First-principles data

| Crystal | Symmetry | lab value | Method | Remark | Result |
|---|---|---|---|---|---|
| B2 Co5 Mn1 Ta2 | P4/mbm | - | DFT (r2SCAN) | - | largest local moment 3.30 μB; spontaneous magnetization 0.85 T; abs(P(E$_F$)) 78 %; FM stabilisation energy against the most favourable competing order 38 meV per magnetic atom |
| Pd1 Sn1 Ti2 | I4/mmm | - | DFT (r2SCAN) | - | largest local moment 0.87 μB; spontaneous magnetization 0.37 T; abs(P(E$_F$)) 53 %; FM stabilisation energy against the most favourable competing order 10 meV per magnetic atom |
| Ba1 Ni1 O6 Sr1 W1 | F-43m | - | hybrid DFT (HSE06) | - | largest local moment 1.74 μB; spontaneous magnetization 0.00 T; FM stabilisation energy against the most favourable competing order -11 meV per magnetic atom |
| Zr3TiWMnGe3 | Immm | - | DFT (r2SCAN) | - | largest local moment 3.54 μB; spontaneous magnetization 0.01 T; abs(P(E$_F$)) 2 %; FM stabilisation energy against the most favourable competing order -92 meV per magnetic atom |
| O1 Sc5 | C2/c | - | DFT (r2SCAN) | the magnetic order is undecided | largest local moment 0.08 μB; spontaneous magnetization 0.08 T; abs(P(E$_F$)) 4 % |
| Ba3MgIr2 | Fd-3m | - | r2SCAN+rVV10 | the magnetic order is undecided | largest local moment 0.08 μB; spontaneous magnetization 0.07 T; abs(P(E$_F$)) 11 % |
| BaRuO3 | P63/mmc | BaRuO3 (3C cubic perovskite, Pm-3m): saturation moment per atom 0.16 μB | DFT (r2SCAN) | the magnetic order is undecided | largest local moment 1.12 μB; spontaneous magnetization 0.08 T; abs(P(E$_F$)) 7 %; FM stabilisation energy against the most favourable competing order -5 meV per magnetic atom |
| MgFe6Sn6 | Immm | - | DFT (r2SCAN) | - | largest local moment 2.71 μB; spontaneous magnetization 0.00 T; abs(P(E$_F$)) 0.00 %; FM stabilisation energy against the most favourable competing order -24 meV per magnetic atom |
| La19 Ni11 O40 | P1 | - | r2SCAN+U | the magnetic order is undecided | largest local moment 1.63 μB; spontaneous magnetization 0.06 T; FM stabilisation energy against the most favourable competing order -36 meV per magnetic atom |
| Ag2 O7 Ru2 | C2/c | - | DFT (r2SCAN) | - | largest local moment 0.94 μB; spontaneous magnetization 0.00 T; abs(P(E$_F$)) 25 % |
| vanadium monoxide | Pmmn | - | hybrid DFT (HSE06) | - | largest local moment 2.16 μB; spontaneous magnetization 0.00 T; FM stabilisation energy against the most favourable competing order -357 meV per magnetic atom |
| B4 Mn4 Na1 | P4$_2$/n | - | DFT (r2SCAN) | - | largest local moment 2.28 μB; spontaneous magnetization 1.03 T; abs(P(E$_F$)) 33 %; FM stabilisation energy against the most favourable competing order 14 meV per magnetic atom |
| Ce2 Cu3 N6 O6 Sr10 | Immm | - | DFT (r2SCAN) | the magnetic order is undecided | largest local moment 0.22 μB; abs(P(E$_F$)) 80 %; FM stabilisation energy against the most favourable competing order -1 meV per magnetic atom |
| Fe2RhPt2Al | P2/m | - | DFT (r2SCAN) | the magnetic order is undecided | largest local moment 3.31 μB; spontaneous magnetization 1.08 T; abs(P(E$_F$)) 30 %; FM stabilisation energy against the most favourable competing order 1 meV per magnetic atom |
| Nb2 S4 Se1 Sn1 | P2$_1$/c | - | r2SCAN+rVV10 | - | largest local moment 0.39 μB; spontaneous magnetization 0.00 T; abs(P(E$_F$)) 0.00 %; FM stabilisation energy against the most favourable competing order -11 meV per magnetic atom |
| Ga1 Pt6 U1 | Cmmm | - | DFT (r2SCAN) | the magnetic order is undecided | largest local moment 1.52 μB; spontaneous magnetization 0.13 T; abs(P(E$_F$)) 62 %; FM stabilisation energy against the most favourable competing order 1.1 meV per magnetic atom |